Computed values

PBE run on La2 O6 Pb1 Ti1 in R-3 finished: elastic Debye temperature θ_D = 330.5 K
PBEsol run on B1 In1 Sb2 in P-4m2 finished: elastic Debye temperature θ_D = 243.8 K
PBEsol+D3 run on silver copper sulfide (AgCuS) in Cmcm (remark: doubtful: it relaxed to a cell whose proportions differ from the given one's by over 8%) finished: elastic Debye temperature θ_D = 226.4 K
GFN1-xTB (tight binding) run on ordered Sn0.3Ge0.4Si0.3 in Cm finished: elastic Debye temperature θ_D = 255.4 K
PBEsol run on C2 Mo1 Nb1 in P4/mmm finished: elastic Debye temperature θ_D = 738.4 K
PBEsol run on Al1 Ga2 In3 Sb6 in C222 finished: elastic Debye temperature θ_D = 220.7 K
GFN1-xTB (tight binding) run on C7 Si5 in C2 finished: elastic Debye temperature θ_D = 1023 K
PBEsol run on β′-NbRu finished: elastic Debye temperature θ_D = 318.5 K
PBEsol run on boron phosphide (BP) in R-3m finished: elastic Debye temperature θ_D = 1040 K [measured: BP (F-43m): Debye temperature 985 K]
PBE run on Al1 Au1 S2 in P63/mmc finished: elastic Debye temperature θ_D = 280.7 K
PBE run on Al2 In1 Sb3 in P3m1 finished: elastic Debye temperature θ_D = 244.8 K
PBE run on ScAlO3 in R3c finished: elastic Debye temperature θ_D = 764.5 K
PBEsol run on chromium(II) selenide (CrSe) in Fm-3m, at a pressure of 3 GPa finished: elastic Debye temperature θ_D = 343.1 K
SevenNet-0 (machine-learned potential) run on ordered Sn0.6Si0.4 in Cm finished: elastic Debye temperature θ_D = 203.8 K
GFN1-xTB (tight binding) run on Ga4P3As in Amm2 finished: elastic Debye temperature θ_D = 345.9 K
PET-OMAD-S (machine-learned potential) run on As2 Ga3 Sb1 in Imm2 finished: elastic Debye temperature θ_D = 293.2 K
PBEsol run on Al4P2AsSb in R3m finished: elastic Debye temperature θ_D = 398.4 K
MACE-MPA-0 (machine-learned potential) run on Sn4SiGe5 in Imm2 finished: elastic Debye temperature θ_D = 216.2 K
PET-MAD-S 1.6 (machine-learned potential) run on rock-salt SnS in Fm-3m finished: elastic Debye temperature θ_D = 268.0 K [measured: SnS (orthorhombic, Pnma): Debye temperature 270 K (80 K)]
MACE-MPA-0 (machine-learned potential) run on Al2 In2 P3 Sb1 in Pm finished: elastic Debye temperature θ_D = 296.3 K
PBE run on As1 Ca3 Sb1 in Pmm2 finished: elastic Debye temperature θ_D = 189.8 K
PBE run on ordered Si0.75Ge0.25O2 in Cmmm finished: elastic Debye temperature θ_D = 998.7 K
PET-MAD-S 1.6 (machine-learned potential) run on B5 P4 Sb1 in Imm2 finished: elastic Debye temperature θ_D = 836.4 K
r2SCAN run on cubic potassium manganese fluoride finished: elastic Debye temperature θ_D = 412.0 K [measured: Debye temperature 408.7 K (perovskite, single crystal, 298 K, from elastic constants, from Hill average velocities, ultrasonic pulse)]
GFN1-xTB (tight binding) run on ordered InP0.75As0.25 in Cm finished: elastic Debye temperature θ_D = 237.9 K
optB88-vdW run on Pt2 S1 Se1 Te2 in Pm finished: elastic Debye temperature θ_D = 216.9 K
LDA run on Rh in Fm-3m finished: elastic Debye temperature θ_D = 528.1 K [measured: Debye temperature 480 K (compiled low-temperature limit)]
PET-OMat-S (machine-learned potential) run on As5 Ga6 Sb1 in Cm finished: elastic Debye temperature θ_D = 296.9 K
r2SCAN run on cobalt (Co) in Fm-3m finished: elastic Debye temperature θ_D = 513.2 K [measured: Debye temperature 410 K (cubic)]
PET-OMat-S (machine-learned potential) run on Ge3Si5 in Pmm2 finished: elastic Debye temperature θ_D = 468.2 K
PBEsol run on As1 Ga1 In2 Sb2 in Imm2 (remark: doubtful) finished: elastic Debye temperature θ_D = 222.8 K
PET-OMat-S (machine-learned potential) run on Al3 Ga1 In2 N6 in Cm finished: elastic Debye temperature θ_D = 598.1 K